Simulation summary

α-germanium monoselenide in Pnma, no. 62, freestanding sheet, 3 layers | HSE06@PBE | theoretical electronic band gap: 1.4 eV [observed: GeSe (Pnma): band gap 1.26 eV (nanostructure, 4 layers, diffuse reflectance)]
HfNbO4 in I41/a | PBE | theoretical electronic band gap: 0.0 eV
In₄Al₂PAs₅ in Cm, no. 8 | PW91 | mh* (harmonic average over directions): 0.086 m0
TiPtS2Se2 in P-3m1, Fe substituting for Pt, 1 in 4 | rev-vdW-DF2 | mean density of states in a window of roughly ±0.4 eV centred on EF: 0.353 states/eV per atom | spin polarization around the Fermi energy: -27.51 % | M_tot per cell: 1.282 μB | maximum site-projected spin moment: 1.288 μB